At the vdW-DF-cx level, portlandite CaH₂O₂ shows a formation energy of -2.0 eV/atom. Measurements on CaH2O2 (P-3m1) find a formation enthalpy of -986.1 kJ/mol (298.15 K, assessed experimental reference value). According to PET-OMat-S (machine-learned potential), Ti₃Co (Pm3̄m) has a formation energy of 0.0 eV/atom.